Simulation summary

ordered Sn0.125Ge0.625Si0.25 in P3m1, P3m1 order with 20% unlike pairs / SCAN / volume: 23 Å³/atom
PdAu6AgIn2 in P3m1, at 2 GPa / DFT (PBE) / volume: 20 Å³/atom
LiAlHf2O6 in Pmm2 / SevenNet-0 (machine-learned potential) / volume: 13 Å³/atom
HfCo2 in Fd-3m, at 3 GPa / DFT-LDA / volume: 12 Å³/atom; vs experiment: HfCo2 (Fd-3m) at ambient pressure: volume 13.68 Å³/atom (diffraction)
ordered In0.25Al0.75P in P3m1 / CHGNet 0.3.0 (machine-learned potential) / volume: 22 Å³/atom
YScSi2O7 in C2/c, C2 order with 33% unlike pairs / r2SCAN meta-GGA / volume: 12 Å³/atom
CuInO2 (copper indium oxide) in P4mm, at 3 GPa / DFT (PBE) / volume: 12 Å³/atom; vs experiment: CuInO2 (R-3m) at ambient pressure: volume 13.60 Å³/atom (diffraction)
Sb4S2TeSeI4 in Pm / PBE+D4 / volume: 31 Å³/atom
SnSi3O8 in P2/m / r2SCAN meta-GGA / volume: 9 Å³/atom
ordered SnS1.5Se0.5 in P3m1 / PBE+D3(BJ) / volume: 23 Å³/atom
HfNb3 in P-6m2 / DFT-LDA / volume: 18 Å³/atom
HfTaC2 in P-4m2, +2% biaxial strain in the (100) plane / PET-OMat-S (machine-learned potential) / volume: 15 Å³/atom